According to GGA-PBEsol, a (100) film of protactinium antimonide PaSb2 (thickness ≈ 9 Å, P substituted for the outermost Sb) has an ionization potential of 4.38 eV.
According to LDA, the (0 1 0) surface plane of NiCoGeSi (Pmc21, no. 26) (d_slab = 5.8 Å) has a near-Fermi-level density of states (DOS, window half-width ≈ 0.2 eV) of 0.492 states/eV per atom.
According to PBE+U, the (0 0 1) surface plane of zirconium titanium oxide ZrTiO4 (P21, no. 4) (d_slab = 10.3 Å) has an electron affinity χ of 1.36 eV.
According to GGA-PBEsol, a B-on-C substitution (B_C) (site 1 of 2) in SiC (Cmc21, no. 36) (+2% biaxial strain in the (11-20) plane, 1/16 doping) has a theoretical max. energy gap near EF of 1.207 eV and a theoretical HOMO-LUMO gap of 0.000 eV. As measured, undoped SiC (4H) has a band gap of 3.2 eV (approximate value).
At the GGA-PBEsol level, the (1 1 0) surface plane of Zn2GeO4 (I-42d, no. 122) (d_slab = 5.0 Å) shows an average nearest-neighbor distance ⟨dNN⟩ of 1.799 Å, a slab thickness between the outermost nuclei of 4.632 Å and a minimum atomic pair distance r_min of 1.706 Å.
According to GGA-PBE, the (1 0 0) surface plane of yttrium scandium indium nitride YSc2In2N5 (C2/m, no. 12) (d_slab = 19.0 Å) has a γ_surf of 2.00 J/m2.
According to LDA, Hf3S5Te (Cm) has a theoretical E_gap of 0.00 eV.
According to GGA-PBE, the (11-20) surface of Al2CO (R3m) (4.8 Å film) has an electron work function of 4.54 eV.
According to GGA-PBEsol, a neutral O vacancy (next to 4 Zn) in MgZn2O3 (P31m) (36-atom cell) has a theoretical max. energy gap near EF of 2.079 eV and a theoretical HOMO-LUMO gap of 2.079 eV. Experiment gives MgZn2O3 (alloy, P63mc) a band gap of 3.99 eV (film, optical transmission).
According to vdW-DF-cx, a sheet of La2TeI2 (R-3m, no. 166) (1-layer slab) has a near-Fermi-level density of states (DOS, window half-width ≈ 0.2 eV) of 0.475 states/eV per atom.
According to PBE+D3, a sheet of monoclinic GaTe (C2/m) (2 layers) has an ionization potential of 4.88 eV. Experimentally, GaTe (C2/m) has an ionisation energy of 4.95 eV.
According to PBE+D3(BJ), a Pb-on-Ti substitution (Pb_Ti) in titanium tin fluoride TiSnF8 (Cmmm, no. 65) (1 of 4 replaced) has a theoretical max. energy gap near EF of 2.950 eV and a theoretical HOMO-LUMO gap of 2.950 eV.
According to r²SCAN, a neutral Ti interstitial (Ti_i) in B27 TiSi (periodic cell with 32 atoms) has a near-Fermi-level density of states (DOS, window half-width ≈ 0.4 eV) of 0.465 states/eV per atom.
At the HSE06@PBE level, the (001) surface of ZrGeO4 (I41/a) (10.5 Å film) shows an electron affinity χ of 3.08 eV.
According to r²SCAN, GeSSe (P3m1, no. 156) has a near-Fermi-level density of states (DOS, window half-width ≈ 0.4 eV) of 0.176 states/eV per atom.
According to WC, the (1 1 1) surface plane of Ni (d_slab = 4.1 Å) has a near-Fermi-level density of states (DOS, window half-width ≈ 0.2 eV) of 1.964 states/eV per atom, a spin polarisation near the Fermi level of -81.11 % and a maximum spin magnetic moment on a single atom of 0.741 Bohr magnetons.